First-principles data

Task: estimate the BLYP result for rhombohedral KNbO<sub>3</sub> in R3m.
Answer: V/N 13.9 Å³ per atom
In experiments on KNbO3 (P4mm), the volume is 12.98 Å³/atom (diffraction).